Computed values

With PBE, we obtain for In2GaAlO6 (Cm) (remark: doubtful: it includes the strain energy of another functional's geometry) an E_f of -1.8 eV per atom. With optB88-vdW, we obtain for GaAlSb2 (P-4m2) an elastic stiffness constant C13 of 32.51 GPa, an elastic stiffness constant C33 of 73.80 GPa, an elastic stiffness constant C44 of 36.45 GPa, a Poisson's ratio (Voigt–Reuss–Hill average) of 0.240, a Vickers hardness predicted by an empirical model of 4.406 GPa and a polycrystalline longitudinal elastic wave velocity vl of 4.278 km/s. Experimentally, Al0.5Ga0.5Sb (alloy, F-43m) has a Knoop hardness of 335 kgf/mm² (polycrystal). With MACE-MPA-0 (machine-learned potential), we obtain for KLaTi2O6 (Amm2) (+2% uniaxial strain along [100]) a mean atomic volume of 12 A^3/atom. With HSE06@PBE, we obtain for Sb2Te3 (Pnma) (remark: doubtful) a calculated band gap Eg of 0.7 eV. Experimentally, Sb2Te3 (layered quintuple-layer structure, R-3m) has a band gap of 0.2 eV (scanning tunneling spectroscopy). With HSE06@PBE, we obtain for InTe (R3m) a calculated minimum direct band gap of 0.666 eV. Experimentally, InTe (I4/mcm) has a band gap of 0.22 eV (polycrystal, optical absorption). Calculations on W2Mo2S3Se5 (P3m1) with GFN1-xTB (tight binding) yield a mean atomic volume of 19 A^3/atom. Calculations on Pb2SnTiO6 (P4mm) with HSE06 yield a calculated minimum direct band gap of 3.501 eV. With r²SCAN, we obtain for Pt8GeSi7 (Pm) (ε_biax = -2.25% in the (010) plane) a maximum first-shell Pt–neighbour separation r_max of 2.968 Å and a strain component in the direction normal to (010) of 2.740 %. Calculations on Mg3ZnO4 (Pmm2) (ε_biax = +1.5% in the (010) plane) with PBEsol yield a calculated band gap Eg of 1.7 eV. With r²SCAN, we obtain for Hf2Zr2C3N (R-3m) (ε_biax = -1.2% in the (0001) plane) a density of states N(E) averaged over approximately EF ± 0.2 eV of 0.161 states/eV per atom. Calculations on NbZrGeO6 (P3m1) with PBE yield a ρ of 5.790 g cm⁻³, a nearest-neighbor distance averaged over all atoms of 2.038 Å, a lattice parameter along the a axis of 3.558 Å, a unit-cell parameter c of 9.228 Å and an average nearest-neighbor distance at the 8-coordinate Ge site of 2.364 Å. With LDA, we obtain for Sr2TiSnO6 (P4/mmm) a calculated band gap Eg of 2.9 eV. Calculations on AlSn (P-6m2) ([0001] axis strained uniaxially by -4.5%) with PBE yield a density of states N(E) averaged over approximately EF ± 0.2 eV of 0.387 states/eV per atom and a longitudinal stress in uniaxial tension (+) or compression (−) of -5.387 GPa. With LDA, we obtain for zeta phase FeZn13 a density of states N(E) averaged over approximately EF ± 0.4 eV of 0.301 states/eV per atom. With PBE, we obtain for Hf2ZrSe6 (P-3m1) (remark: doubtful) a density of states N(E) averaged over approximately EF ± 0.2 eV of 0.332 states/eV per atom. Calculations on L10 CoPt (P4/mmm) (spins alternating (100) planes) with PBE yield a ρ of 15.71 g cm⁻³ and a nearest-neighbor distance averaged over all atoms of 2.650 Å. Experiment gives CoPt (phase not stated) a density of 15.74 g/cm³ (annealed, partially ordered).